{"compound": "gallium arsenate", "space_group": "C222_1", "method": "r2SCAN", "cell parameter a [Å]": 7.043, "b [Å]": 7.051, "unit cell dimension c [Å]": 7.171, "density ρ [g/cm3]": 3.892, "nearest-neighbor distance averaged over all atoms [Å]": 1.717, "expt.": "a = 7.059, b = 7.089, c = 7.098 Å (powder X-ray diffraction, on the paper's own axes); GaAsO4 (hexagonal, P3121): density = 4.2 g/cm³"}
{"compound": "Nb3B4", "space_group": "Immm", "system": "+1.6% (010) biaxial strain", "method": "MS2", "N(E) within ~0.2 eV of EF [states/eV per atom]": 0.292}
{"compound": "AgCuZnSiTe4", "space_group": "I-4", "method": "AM05", "remark": "without LO-TO splitting", "ω_max(Γ) [cm⁻¹]": 341}
{"compound": "SiCl2F3I", "space_group": "Cmce", "method": "r2SCAN+D3(BJ)", "density ρ [g/cm3]": 2.978, "nearest-neighbor distance averaged over all atoms [Å]": 1.960, "cell parameter a [Å]": 6.538, "b [Å]": 8.250, "unit cell dimension c [Å]": 23.40, "avg. NN distance at the Si site (3 neighbors) [Å]": 1.556}
{"compound": "Cu3Mg", "space_group": "Pm-3m", "method": "HSE03", "remark": "doubtful", "⟨vF⟩ [10⁵ m/s]": 13.31}
{"compound": "MnCo2Zn", "space_group": "Fm-3m", "method": "HSE06", "remark": "doubtful", "volume [Å³ per atom]": 13.6}
{"compound": "LaYAgAl", "space_group": "P4mm", "method": "SCAN", "N(E) within ~0.2 eV of EF [states/eV per atom]": 0.691, "⟨vF⟩ [10⁵ m/s]": 3.371}
{"compound": "NbMo3Se6Te2", "space_group": "P3m1", "system": "external pressure of 4 GPa", "method": "HSE06+D3(BJ)", "N(E) within ~0.4 eV of EF [states/eV per atom]": 0.218}
{"compound": "ZrPdAuIn", "space_group": "F-43m", "method": "optB88-vdW", "N(E) within ~0.2 eV of EF [states/eV per atom]": 0.452, "⟨vF⟩ [10⁵ m/s]": 5.776, "shear modulus (VRH average) [GPa]": 30.87, "Hill-averaged Young's modulus [GPa]": 86.20, "C11 [GPa]": 152.2, "C12 [GPa]": 131.3}
{"compound": "Ti5N4", "space_group": "I4/m", "method": "r2SCAN", "volume [Å³ per atom]": 10.5}
{"compound": "La2Ni4InSi3", "space_group": "P-4m2", "system": "uniaxial [100] strain of -4.5%", "method": "BEEF-vdW", "N(E) within ~0.2 eV of EF [states/eV per atom]": 0.724, "E_strain [meV atom⁻¹]": 12.10, "σ (uniaxial, tension positive) [GPa]": -4.948}
{"compound": "RhPt5", "space_group": "P4/mmm", "system": "+1.5% (001) biaxial strain", "method": "AM05", "theoretical band gap [eV]": 0.00}
{"compound": "carbon dioxide", "space_group": "Cmce", "system": "external pressure of 2 GPa", "method": "LDA", "hole conductivity effective mass (directional harmonic mean) [m0]": 1.984}
{"compound": "AuAgPdSn", "space_group": "Ama2", "method": "PBEsol", "volume [Å³ per atom]": 17.3}
{"compound": "Ba2Zn2PSbO", "space_group": "Cm", "system": "lattice fixed to that of Ba2Zn2PAsO", "method": "r2SCAN", "electron band mass [m0]": 0.26}
{"compound": "CaBi2SnO6", "space_group": "P-6m2", "method": "r2SCAN", "electron band mass [m0]": 0.87}